First-principles data

## LaAuAs in P63/mmc, Sn substituting for As, 1 in 8
GGA-PBEsol results
N(E) within ~0.4 eV of EF: 0.667 states/eV per atom

## Se2 Zr1 in P6_3/mmc, No. 194
r²SCAN+D3(BJ) results
unit-cell edge length a: 3.733 angstrom
c: 25.16 angstrom

## Pd5 V4 in I4/mmm, No. 139, (001) surface plane, 5.5 Å film
MACE-MPA-0 (machine-learned potential) results
surface energy σ: 1.75 J/m²

## Ga4 Ir2 Sc3 in C2/m, No. 12
GGA-PBEsol results
formation energy per atom: -0.81 eV/atom

## C15 NbCr2 in Fd-3m, No. 227, vanadium-for-chromium substitution, 1 in 16
GGA-PBEsol results
energy of substitution: -0.23 eV

## Cd4 Hg3 Te7 in P1, No. 1, neutral cadmium antisite on the mercury site (Cd(Hg)) (site 3 of 3), 28-atom cell
HSEsol results
calculated maximum gap around the Fermi energy: 0.773 eV
calculated energy of the lowest unoccupied state relative to the highest occupied state: 0.773 eV

## LuPtSn in P-62m, (10-10) surface, 6.4 Å film
GGA-PBEsol results
WF: 3.65 eV

## monoclinic Ag2CO3
PBEsol+D3 results
calculated maximum gap around the Fermi energy: 0.453 eV
calculated energy of the lowest unoccupied state relative to the highest occupied state: 0.453 eV
lab value: band gap = 2.5 eV (monoclinic)

## NbNiTe5 in P21/m, Co substituting for Ni, 1 in 4
rVV10 results
energy of substitution: 0.30 eV

## InAlP2 in Aem2
MS-PBEl results
calculated maximum gap around the Fermi energy: 1.872 eV
calculated energy of the lowest unoccupied state relative to the highest occupied state: 1.872 eV
lab value: Al0.5In0.5P (alloy, F-43m): smallest direct gap = 2.69 eV (film, 5 K)

## Pt2 Rh2 Ti3 in C2/m, No. 12, zinc-for-platinum substitution (Zn(Pt)), 1 in 8
HISS results
N(E) within ~0.4 eV of EF: 0.428 states/eV per atom

## Ca2 Fe1 Mo1 O6 in P2_1/c, No. 14, (010) surface plane, 5.5 Å film
GGA-PBEsol results
ionization potential (IP): 3.23 eV

## Ge1 Ti2 in P4/nmm, No. 129, hafnium-for-titanium substitution (Hf(Ti)) (5-fold site), 1 in 16
r²SCAN-L results
N(E) within ~0.4 eV of EF: 0.860 states/eV per atom

## Au3 O2 Rb5 in Pbam, No. 55, (100) surface plane, 14.6 Å film
r2SCAN meta-GGA results
ionization potential (IP): 2.65 eV

## Co2 Ge2 Y1 in P4/nmm, No. 129, (100) surface plane, 4.0 Å film
HSEsol results
WF: 4.16 eV

## GaAl4AsSb4 in R3m, (11-20) surface, 6.4 Å film
GGA-PBEsol results
surface energy σ: 0.63 J/m²

## YFBr2 in Immm, sheet, 1 layer
r²SCAN+D3(BJ) results
calculated energy gap: 4.26 eV

## Fe3 Mn1 Ni1 Pd1 in Pm, No. 6, cobalt-for-palladium substitution (Co(Pd)), 1 in 6
PET-OMat-S (machine-learned potential) results
energy of substitution: -0.02 eV

## Mo1 Ta14 W1 in P4/mmm, No. 123, neutral tantalum vacancy (V(Ta)) (site 4 of 5), 32-atom cell
DFT-LDA results
N(E) within ~0.4 eV of EF: 1.148 states/eV per atom

## Al4 As2 Cd1 P1 Sb1 Se1 in Pm, No. 6
GGA-PBEsol results
formation energy per atom: -0.40 eV/atom

## Mg1 Mo2 O5 in Cmcm, No. 63
r2SCAN meta-GGA results
remark: doubtful: the cell's symmetry or starting geometry may have kept it from a lower structure
N(E) within ~0.4 eV of EF: 0.459 states/eV per atom

## Ge1 Ir2 Si5 Sr2 in Amm2, No. 38
r2SCAN meta-GGA results
ρ: 6.910 g cm⁻³
⟨dNN⟩: 2.555 angstrom
unit-cell edge length a: 6.099 angstrom
lattice parameter b: 6.069 angstrom
c: 10.03 angstrom
average Ge nearest-neighbor distance: 2.476 angstrom

## stannite-type Cu2CdSiTe4, gallium-for-copper substitution (Ga(Cu)), 1 in 8
r2SCAN meta-GGA results
unit-cell edge length a: 6.193 angstrom
c: 12.05 angstrom
mean distance between the dopant and its 4 nearest neighbours: 2.856 angstrom
per-atom volume change ΔV/V0: 3.120 %

## rock salt GaTe in Fm-3m, No. 225, selenium-for-tellurium substitution (Se(Te)), 1 in 16
HSE06 hybrid DFT results
N(E) within ~0.4 eV of EF: 0.344 states/eV per atom